Computed values

Crystal  Symmetry  Case  Functional  Result  measured
AuGaSn  #129  -  r²SCAN  energy of formation -0.11 eV per atom  -
ordered Hg0.5Cd0.5O  #63  -  HSE  computed band gap 1.71 eV  -
Cr3CsOS3  #65  -  r²SCAN  energy of formation -1.28 eV per atom  -
Rb5Sc3Mo2S10  C2/m  -  r²SCAN  net moment 0.00 μB per atom  -
GeNa2O5V  #129  bands: r2scan  constrained RPA (on r2SCAN's bands without spin)  repulsion U in the frontier d bands by constrained RPA 4.8 eV; ratio U/W of the frontier d bands by constrained RPA 15.84; ratio of the cost of moving an electron between two ions to its orbitals' spread by hopping 19.27  -
AsCo2HO5  #58  -  r2SCAN+U  largest atomic moment 2.62 μB; magnetisation 0.00 T; lead of parallel spins over the best other order -12 meV per magnetic atom  -
BaClO2Sb  #63  -  r2SCAN+rVV10  volume 20.6 Å³ per atom  volume 20.63 Å³/atom (diffraction)
LaPtBN  P4/nmm  -  GGA-PBE  density 10.19 g/cm³; energy above competing phases 105 meV/atom; cohesive energy 6.43 eV/atom; states at Fermi level 0.32 per eV per atom  -
CuNiSb3Zn3  #156  -  r²SCAN  shear modulus 22 GPa; Young's modulus 61 GPa  -
TiCoBe3  P4/mmm  -  r²SCAN  density 4.40 g/cm³; energy above competing phases 143 meV/atom; cohesive energy 4.29 eV/atom; states at Fermi level 0.36 per eV per atom  -
Br6PtSe2  #2  -  HSE  computed band gap 2.27 eV  -
Hf3Ni3Sb4  #220  compare: mixture  LDA against the same mixture  energy in LDA above the mixture of its competing phases -2 meV per atom  -
HfSe2S3  Cmcm  -  HSE  computed band gap 0.18 eV  -
Ac2BiLiO6  #14  -  r²SCAN  computed band gap 2.68 eV  -
Au3Cs2Rb  #164  -  HSE  computed least direct gap 1.80 eV  -
IOTl3  #62  -  r2SCAN+rVV10  energy of formation -0.62 eV per atom  -
ordered Cu3Ta0.5Nb0.5S4  #216  -  r²SCAN  volume 20.7 Å³ per atom  -
InKP2  #20  -  r2SCAN+rVV10  volume 27.4 Å³ per atom  -
chalcopyrite CuGaSe2  #122  -  r²SCAN  volume 21.8 Å³ per atom  volume 21.76 Å³/atom (293 K, diffraction)
Co2O5Rb2  #64  -  r2SCAN+U  energy of formation -1.19 eV per atom  -
F3Pb  #148  -  HSE  computed band gap 4.86 eV  -
AlBr6KPd  #11  -  HSE  computed band gap 2.17 eV  -
triclinic hilgardite (Ca2B5O9Cl·H2O)  #1  -  r²SCAN  energy of formation -2.58 eV per atom  -
FeRe2O8  P21  -  r2SCAN+U  energy of formation -1.83 eV per atom  -
β-GaS  P63/mmc  -  DD-RSH-CAM with spin-orbit coupling  computed band gap 2.69 eV  band gap 2.5 eV
La4N2S3  #58  -  r²SCAN  electronic permittivity by r2SCAN 6.33  -
F6Mn2Na  #163  -  GGA-PBE  density 3.58 g/cm³; energy above competing phases 29 meV/atom; cohesive energy 4.25 eV/atom; states at Fermi level 0.20 per eV per atom  -
Cs2Cu2HfTe4  #132  -  GGA-PBE  density 5.75 g/cm³; cohesive energy 3.47 eV/atom  -
MnSb2Se4  #164  -  r2SCAN+rVV10  volume 26.7 Å³ per atom  -
AgSe3Ta  #63  -  r²SCAN  net moment 0.00 μB per atom  -
O6Se2Sn  #14  -  GGA-PBE  energy of formation -1.03 eV per atom  -
Na2O6TeTh  #77  -  r²SCAN  density 6.05 g/cm³; energy above competing phases 71 meV/atom; cohesive energy 5.02 eV/atom  -